Calculated properties

compound	symmetry	case	functional	result	lab value
D022 TaAl3	I4/mmm	-	PET-OMAD-S (machine-learned potential)	Hill-averaged shear modulus G_H 83.93 GPa; E_VRH 205.7 GPa; Poisson's ratio (Hill) 0.225; polycrystalline P-wave velocity 5.823 km s⁻¹; aggregate shear-wave velocity V_S 3.468 km s⁻¹; Debye temperature Θ_D from the average sound velocity 457.7 K	-
D022 Pd3Nb	-	-	PET-OMAD-S (machine-learned potential)	Hill-averaged shear modulus G_H 88.21 GPa; E_VRH 231.9 GPa; C11 285.8 GPa; C12 175.1 GPa; C13 163.6 GPa; C33 301.2 GPa	-
Mg2TiSnO6	R3	-	DFT-PBEsol	Hill-averaged shear modulus G_H 80.09 GPa; E_VRH 205.9 GPa; maximum zone-centre phonon frequency ω_max of the modelled cell 669.9 cm⁻¹; MgTiO3–MgSnO3 mixing energy (R-3 endmembers as reference) 28.59 meV atom⁻¹; Poisson's ratio (Hill) 0.285; polycrystalline P-wave velocity 7.458 km s⁻¹	-
TlLiSe2	No. 122	-	PET-OMAD-S (machine-learned potential)	Hill-averaged shear modulus G_H 12.00 GPa; E_VRH 31.76 GPa; C11 37.17 GPa; C12 23.87 GPa; C13 26.10 GPa; C33 45.85 GPa	-
Rb2PbCl6	Fm-3m	-	DFT-PBEsol	Hill-averaged shear modulus G_H 6.50 GPa; E_VRH 16.71 GPa; C11 19.11 GPa; C12 9.97 GPa; C44 8.23 GPa	-
zinc selenide (ZnSe)	-	(001) biaxial strain, ε = +2%	DFT-PBEsol	Hill-averaged shear modulus G_H 28.46 GPa; E_VRH 73.93 GPa; E_strain 3.645 meV atom⁻¹; avg. in-plane stress (+ = tension) 1.427 GPa; Poisson's ratio (Hill) 0.299	unstrained ZnSe (F-43m): shear modulus 28.9 GPa (polycrystal, ultrasonic pulse-echo overlap), Young's modulus 70 GPa (CVD material); unstrained ZnSe (sphalerite, F-43m): Poisson's ratio 0.28 (CVD material)
PbFCl-type SrFCl	-	-	DFT-PBEsol	Hill-averaged shear modulus G_H 26.79 GPa; E_VRH 69.04 GPa; C11 92.82 GPa; C12 29.09 GPa; C13 42.11 GPa	C11 93.8 GPa (ultrasonic and Brillouin scattering), C12 29.6 GPa (ultrasonic and Brillouin scattering)
GaBP2	P-4m2	-	SevenNet-l3i5 (machine-learned potential)	Hill-averaged shear modulus G_H 57.26 GPa; E_VRH 150.6 GPa; C11 238.6 GPa; C12 65.19 GPa; C13 105.6 GPa; C33 192.7 GPa	-
CaCSe3	R-3c	-	DFT-PBEsol	Hill-averaged shear modulus G_H 9.59 GPa; E_VRH 26.22 GPa; C11 57.31 GPa; C12 32.68 GPa; C13 28.83 GPa	-
YKS2	No. 166	at 6 gigapascals	DFT-PBEsol	Hill-averaged shear modulus G_H 38.46 GPa; E_VRH 98.20 GPa; C11 129.6 GPa; C12 41.93 GPa; C13 51.99 GPa	-
D019 trititanium aluminide	-	at 1.5 gigapascals	DFT-PBEsol	Hill-averaged shear modulus G_H 62.05 GPa; E_VRH 160.1 GPa; C11 204.4 GPa; C12 97.62 GPa; C13 72.51 GPa; C33 253.6 GPa	Ti3Al (P63/mmc) at ambient pressure: shear modulus 59 GPa, C11 176.2 GPa, C12 87.8 GPa, C13 62.6 GPa (single crystal, rectangular parallelepiped resonance), C33 225.1 GPa (single crystal, rectangular parallelepiped resonance); Ti3Al (α2, P63/mmc) at ambient pressure: Young's modulus 145 GPa
rhombohedral germanium telluride	-	(0001) biaxial strain, ε = -1.2%	DFT-PBEsol	Hill-averaged shear modulus G_H 35.59 GPa; E_VRH 85.01 GPa; C11 112.5 GPa; C12 21.95 GPa; C13 27.29 GPa	unstrained GeTe (R3m): shear modulus 20 GPa (resonant ultrasound spectroscopy at room temperature), Young's modulus 50.9 GPa (resonant ultrasound spectroscopy at room temperature)